Calculated properties

With HSE06 hybrid DFT, we obtain for CaCu$_{2}$HfS$_{4}$ (I222, No. 23) (at 3 GPa) a calculated energy gap of 0.97 eV.
Calculations on CsPbBr$_{3}$ (Cmcm, No. 63) (+2% uniaxial strain along [100]) with N12 yield a calculated energy gap of 2.79 eV.
With DD-PBE0, we obtain for KInBr$_{3}$ (R$\bar{3}$, No. 148) a calculated energy gap of 2.81 eV.
With r²SCAN+D3(BJ)-ATM, we obtain for BaCuSO (Pmmm, No. 47) (+1.5% uniaxial strain along [001]) a calculated energy gap of 0.00 eV.
Calculations on Ba$_{2}$SH$_{2}$ (I4/mmm, No. 139) (on the lattice of Ra2SH2) with DFT (PBEsol) yield a calculated energy gap of 2.19 eV.
Calculations on PtRu$_{2}$NiGe$_{4}$ (Pm, No. 6) with HSE06 hybrid DFT yield a calculated energy gap of 0.00 eV.
Calculations on Cs3RhF6 (C2/m) (-2% uniaxial strain along [010]) with B3PW91 yield a calculated energy gap of 4.78 eV.
Calculations on Mg4Pd3Cd (R-3m) with DFT (PBEsol) yield a calculated energy gap of 0.00 eV.
With HSE06+D3, we obtain for Hf2PtSe3Te3 (Cm) (+1.6% uniaxial strain along [100], other dimensions held) a calculated energy gap of 0.79 eV.
Calculations on Be$_{2}$SnSiPAs$_{3}$ (P1, No. 1) with r2SCAN meta-GGA yield a calculated energy gap of 0.95 eV.
Calculations on Sr$_{2}$CaB$_{2}$Se$_{6}$ (C2/m, No. 12) with HSE06 hybrid DFT yield a calculated energy gap of 2.21 eV.
Calculations on MoO$_{3}$ (Cmcm, No. 63) (+2% uniaxial strain along [100]) with GW (G0W0@r²SCAN) yield a calculated energy gap of 0.67 eV. Experimentally, unstrained MoO3 (Pnma) has a band gap of 2.8 eV (powder, diffuse reflectance).
Calculations on CsRb$_{2}$MnO$_{4}$ (I$\bar{4}$2m, No. 121) (at 0.5 GPa) with HSE06 hybrid DFT yield a calculated energy gap of 3.77 eV.
With PBEsol+SOC, we obtain for Rh$_{3}$Sn$_{4}$ (R$\bar{3}$m, No. 166) a calculated energy gap of 0.00 eV.
Calculations on SiSe$_{2}$ (P$\bar{3}$m1, No. 164) with HSE06+D3(BJ) yield a calculated energy gap of 1.03 eV. When SiSe2 (phase not stated) is measured, the band gap is 2.4 eV.
With HSE06+D3(BJ), we obtain for CBrN (I4mm, No. 107) a calculated energy gap of 6.28 eV.
With r2SCAN meta-GGA, we obtain for BiHfCa2O6 (R3) a calculated energy gap of 0.00 eV.
Calculations on Pt$_{2}$MoS$_{4}$Se$_{2}$ (P$\bar{6}$m2, No. 187) with GFN1-xTB (tight binding) (remark: doubtful: this method may have relaxed the cell to another structure than the given one) yield a calculated energy gap of 0.00 eV.
Calculations on Hf$_{2}$RePt (P4/mmm, No. 123) with HSE06 hybrid DFT yield a calculated energy gap of 0.00 eV.
With DFT (PBEsol), we obtain for LiCdInTe2Se (P1) (P1 order with 50% unlike pairs) a calculated energy gap of 0.66 eV.
Calculations on Mn3Fe2Co2 (R3m) with HSE06 hybrid DFT yield a calculated energy gap of 0.00 eV.
Calculations on Pb$_{2}$ZnSe$_{2}$Te (I$\bar{4}$m2, No. 119) (on the lattice of Cd2ZnSe2Te) with DFT (PBEsol) yield a calculated energy gap of 0.00 eV.
Calculations on C5H12Cl2N4OZn (P-1) (at 3 GPa) with rVV10 yield a calculated energy gap of 4.07 eV.
With r2SCAN meta-GGA, we obtain for BeZn3Cd6S2Te8 (P1) a calculated energy gap of 1.18 eV.
Calculations on TaZnAl$_{2}$ (I$\bar{4}$m2, No. 119) with HSE12s yield a calculated energy gap of 0.00 eV.
With r²SCAN+D4, we obtain for C8Br8O2Te2 (P-1) a calculated energy gap of 0.87 eV.
With HSE06 hybrid DFT, we obtain for Pd$_{5}$Li$_{2}$Sb (I4/mmm, No. 139) (on the lattice of Pd5Cu2Sb) a calculated energy gap of 0.00 eV.
Calculations on RbKMoCl$_{4}$Br$_{2}$ (C2, No. 5) (-1.2% uniaxial strain along [001]) with HSE06 hybrid DFT yield a calculated energy gap of 1.26 eV.
With HSE06 hybrid DFT, we obtain for Cd5Sn2S7 (C2/m) (at 2 GPa) a calculated energy gap of 0.38 eV.
Calculations on MgCd$_{5}$ZnTe$_{7}$ (R3m, No. 160) (+2% uniaxial strain along [11-20]) with HSE06 hybrid DFT yield a calculated energy gap of 1.58 eV.
With v2-sregTM, we obtain for Ba2RuFeO6 (Fm-3m) (-0.75% uniaxial strain along [111]) a calculated energy gap of 0.00 eV.
Calculations on Ga$_{5}$Al$_{3}$Se$_{5}$S$_{3}$ (P3m1, No. 156) with PBE0 yield a calculated energy gap of 2.54 eV.